With GGA-PBEsol, we obtain for AgSn2As3 (Cc) an a of 7.343 Å, a lattice parameter b of 12.81 Å, a c of 7.377 Å, a calculated density of 5.775 g/cm^3, an average nearest-neighbor distance ⟨d_NN⟩ of 2.555 Å and a lattice angle β of the conventional cell of 109.1 degrees.

Calculations on ordered AlP0.5As0.5 (Pmc2_1) with r²SCAN yield an a of 3.932 Å, a lattice parameter b of 6.811 Å, a c of 6.463 Å, a calculated density of 3.067 g/cm^3, an average nearest-neighbor distance ⟨d_NN⟩ of 2.391 Å and a shortest Al nearest-neighbour distance of 2.370 Å.

With r²SCAN, we obtain for Cs2SeCl4Br2 (I4/mmm) (-1.5% equibiaxial strain in (001)) an a of 7.456 Å, a c of 10.46 Å, a calculated density of 3.693 g/cm^3, an average nearest-neighbor distance ⟨d_NN⟩ of 2.750 Å, a shortest Cl nearest-neighbour distance of 2.426 Å and a longest Cl bond length in the first coordination shell of 2.426 Å.

Calculations on TiAu5 (Cmmm) with r²SCAN yield an a of 4.217 Å, a lattice parameter b of 12.41 Å, a c of 3.970 Å, a calculated density of 16.51 g/cm^3, an average nearest-neighbor distance ⟨d_NN⟩ of 2.826 Å and a shortest Ti nearest-neighbour distance of 2.821 Å.

With r²SCAN, we obtain for YRhPdZn (F-43m) an a of 6.475 Å, a calculated density of 8.898 g/cm^3 and an average nearest-neighbor distance ⟨d_NN⟩ of 2.804 Å.

Calculations on CsCu2BiCl6 (R-3) with r²SCAN yield an a of 6.877 Å, a c of 24.37 Å, a calculated density of 3.402 g/cm^3, an average nearest-neighbor distance ⟨d_NN⟩ of 2.399 Å, a shortest Cu nearest-neighbour distance of 2.221 Å and a longest Cu bond length in the first coordination shell of 2.221 Å.

With r²SCAN, we obtain for eta-AuSn4 (Ccce) (-0.8% biaxial strain in the (010) plane) an a of 6.438 Å, a lattice parameter b of 12.13 Å, a c of 6.481 Å, a calculated density of 8.818 g/cm^3, an average nearest-neighbor distance ⟨d_NN⟩ of 2.883 Å and a shortest Sn nearest-neighbour distance of 2.883 Å. Experiment gives AuSn4 (Ccce) a = 6.547, b = 11.757, c = 6.496 Å (X-ray diffraction, on the paper's own axes). Experiment gives unstrained AuSn4 (η, PtSn4 type, Aea2) a density of 9.2 g/cm³.

Calculations on CuPt-ordered In0.5Al0.5P (-1% equibiaxial strain in (0001)) with r²SCAN yield an a of 3.977 Å, a c of 19.84 Å, a calculated density of 3.735 g/cm^3, an average nearest-neighbor distance ⟨d_NN⟩ of 2.402 Å, a shortest P nearest-neighbour distance of 2.352 Å and a longest P bond length in the first coordination shell of 2.554 Å.

With GGA-PBEsol, we obtain for AuCu4Sn (F-43m) an a of 6.938 Å, a calculated density of 11.33 g/cm^3 and an average nearest-neighbor distance ⟨d_NN⟩ of 2.591 Å.

Calculations on NbRh2Hg (I4/mmm) (+2% equibiaxial strain in (001)) with r²SCAN yield an a of 4.229 Å, a c of 7.232 Å, a calculated density of 12.82 g/cm^3, an average nearest-neighbor distance ⟨d_NN⟩ of 2.782 Å, a shortest Nb nearest-neighbour distance of 2.782 Å and a longest Nb bond length in the first coordination shell of 2.990 Å.

Calculations on InGa2AlSb4 (P-42m) (-1% equibiaxial strain in (001)) with HSE06 yield an a of 6.182 Å, a c of 6.314 Å, a calculated density of 5.288 g/cm^3, an average nearest-neighbor distance ⟨d_NN⟩ of 2.681 Å, a shortest Ga nearest-neighbour distance of 2.665 Å and a longest Ga bond length in the first coordination shell of 2.665 Å.

Calculations on SnTiS2Se2 (P3m1) (under an applied pressure of 4 GPa) with r²SCAN+rVV10 yield an a of 3.572 Å, a c of 22.75 Å, a calculated density of 5.136 g/cm^3, an average nearest-neighbor distance ⟨d_NN⟩ of 2.521 Å, a shortest S nearest-neighbour distance of 2.421 Å and a longest S bond length in the first coordination shell of 2.542 Å.

With r²SCAN, we obtain for MoP (P-6m2) an a of 3.237 Å, a c of 3.182 Å, a calculated density of 7.301 g/cm^3, an average nearest-neighbor distance ⟨d_NN⟩ of 2.454 Å and an average distance from Mo to its 6 nearest neighbors of 2.454 Å. Experimentally, it has a = 3.22, c = 3.19 Å and a density of 7.271 g/cm³ (X-ray).

With HSE06+D3, we obtain for H (I4/mmm) (under an applied pressure of 1 GPa) (remark: doubtful: two programs disagree under rVV10) an a of 2.941 Å, a c of 3.908 Å, an average nearest-neighbor distance ⟨d_NN⟩ of 0.743 Å, a shortest H nearest-neighbour distance of 0.743 Å, a longest H bond length in the first coordination shell of 0.743 Å and a volumetric strain of -19.90 %.

With HSE06, we obtain for Si4C3Ge (I-42m) (under an applied pressure of 2.5 GPa) an a of 4.636 Å, a c of 9.152 Å, a calculated density of 3.732 g/cm^3, an average nearest-neighbor distance ⟨d_NN⟩ of 1.954 Å, a shortest Ge nearest-neighbour distance of 2.230 Å and a longest Ge bond length in the first coordination shell of 2.230 Å.

With r²SCAN, we obtain for TiTaNbC3 (Imm2) an a of 3.132 Å, a lattice parameter b of 4.425 Å, a c of 9.394 Å, a calculated density of 9.123 g/cm^3, an average nearest-neighbor distance ⟨d_NN⟩ of 2.195 Å and an average distance from Ta to its 6 nearest neighbors of 2.214 Å.

Calculations on Li2GeMoN4 (I-4) (+1% equibiaxial strain in (001)) with HSE06 yield an a of 4.734 Å, a c of 8.509 Å, a calculated density of 4.154 g/cm^3, an average nearest-neighbor distance ⟨d_NN⟩ of 1.917 Å, a shortest Ge nearest-neighbour distance of 1.849 Å and a longest Ge bond length in the first coordination shell of 1.849 Å.

Calculations on YHTeSe (Pm) with HSE06+D3 yield an a of 5.871 Å, a lattice parameter b of 4.257 Å, a c of 8.839 Å, a calculated density of 4.458 g/cm^3, an average nearest-neighbor distance ⟨d_NN⟩ of 2.245 Å and a lattice angle β of the conventional cell of 91.27 degrees.

With r²SCAN, we obtain for Al8NP7 (P-4m2) an a of 7.547 Å, a c of 5.295 Å, a calculated density of 2.459 g/cm^3, an average nearest-neighbor distance ⟨d_NN⟩ of 2.225 Å, a shortest Al nearest-neighbour distance of 1.990 Å and a longest Al bond length in the first coordination shell of 2.381 Å.

With GGA-PBEsol, we obtain for CdZn2SSe2 (Cm) an a of 13.35 Å, a lattice parameter b of 3.993 Å, a c of 5.707 Å, a calculated density of 5.222 g/cm^3, an average nearest-neighbor distance ⟨d_NN⟩ of 2.399 Å and an average distance from S to its 4 nearest neighbors of 2.389 Å.

Calculations on Li2CdGeSe2Te2 (Fmm2) (+1% equibiaxial strain in (010)) with HSE06 yield an a of 8.482 Å, a lattice parameter b of 8.672 Å, a c of 12.22 Å, a calculated density of 4.522 g/cm^3, an average nearest-neighbor distance ⟨d_NN⟩ of 2.522 Å and a shortest Cd nearest-neighbour distance of 2.750 Å.

Calculations on ordered Sn0.2Ge0.4Si0.4 (Cm) with r²SCAN yield an a of 13.49 Å, a lattice parameter b of 4.057 Å, a c of 9.973 Å, a calculated density of 4.466 g/cm^3, an average nearest-neighbor distance ⟨d_NN⟩ of 2.444 Å and a lattice angle β of the conventional cell of 119.3 degrees.

With r²SCAN, we obtain for Li2PbF6 (P-31m) an a of 4.991 Å, a c of 4.657 Å, a calculated density of 5.537 g/cm^3 and an average nearest-neighbor distance ⟨d_NN⟩ of 1.998 Å. In experiments on it, a = 5.011 Å (293 K, powder X-ray diffraction).

With r²SCAN, we obtain for ramsdellite TiO2 (+2.4% equibiaxial strain in (100)) an a of 9.241 Å, a lattice parameter b of 3.030 Å, a c of 5.004 Å, a calculated density of 3.785 g/cm^3, an average nearest-neighbor distance ⟨d_NN⟩ of 1.883 Å and a shortest O nearest-neighbour distance of 1.868 Å. When TiO2 (Pnma) is measured, a = 9.459, b = 2.958, c = 4.902 Å (diffraction, on the paper's own axes). When unstrained TiO2 (TiO2-R (ramsdellite), Pnma) is measured, the density is 3.87 g/cm³.